Simulation summary

* Mg4RhNi [I422], neutral Mg vacancy, 24 atoms per supercell: AM05 electronic DOS in a window of about ±0.4 eV centered on the Fermi energy 0.498 states/eV per atom
* Ta2RhCo [Pmmm]: r2SCAN electronic DOS in a window of about ±0.4 eV centered on the Fermi energy 0.868 states/eV per atom, shear modulus (VRH average) 48.36 GPa, isotropic Young's modulus in the Voigt–Reuss–Hill (VRH) scheme 136.2 GPa, ν (Hill average) 0.408, aggregate compressional wave velocity V_P 4.601 km s⁻¹, polycrystalline shear wave velocity 1.813 km s⁻¹
* CoAl3 [Cmcm], neutral Co vacancy, 24 atoms per supercell: HSE06 electronic DOS in a window of about ±0.4 eV centered on the Fermi energy 0.236 states/eV per atom
* MnCu4Sn [Cm]: r2SCAN electronic DOS in a window of about ±0.4 eV centered on the Fermi energy 0.196 states/eV per atom, maximum atom-resolved spin moment 4.325 μB [experiment: MnCu4Sn (F-43m): ordered moment = 4.7 μB (for Mn, at 22 K, by neutron diffraction)]
* MgCuSi [P31m], neutral Mg vacancy, 27 atoms per supercell: r2SCAN electronic DOS in a window of about ±0.4 eV centered on the Fermi energy 0.390 states/eV per atom
* Pd5SnGe [P4/mmm], neutral antisite Sn on the Pd sublattice (12-fold site), 28 atoms per supercell: BEEF-vdW electronic DOS in a window of about ±0.4 eV centered on the Fermi energy 0.332 states/eV per atom
* Nb16ZrV [C2/m]: optPBE-vdW electronic DOS in a window of about ±0.4 eV centered on the Fermi energy 1.482 states/eV per atom
* MgInAl [I4mm], neutral antisite Mg on the Al sublattice, 27 atoms per supercell: PBEsol electronic DOS in a window of about ±0.4 eV centered on the Fermi energy 0.436 states/eV per atom
* WSe6ICl6 [P-1], neutral Se vacancy (site 2 of 3), 28-atom cell: r2SCAN+D3(BJ) electronic DOS in a window of about ±0.4 eV centered on the Fermi energy 0.576 states/eV per atom
* Sc3RuCoGa4 [P3], neutral native Co interstitial, 27 atoms per supercell: optB88-vdW electronic DOS in a window of about ±0.4 eV centered on the Fermi energy 0.554 states/eV per atom
* LaCuPdSb2 [Cmme]: r2SCAN-L electronic DOS in a window of about ±0.4 eV centered on the Fermi energy 0.418 states/eV per atom
* PtPdSi2 [P21/m], neutral Si vacancy (site 2 of 2), 32-atom cell: r2SCAN electronic DOS in a window of about ±0.4 eV centered on the Fermi energy 0.218 states/eV per atom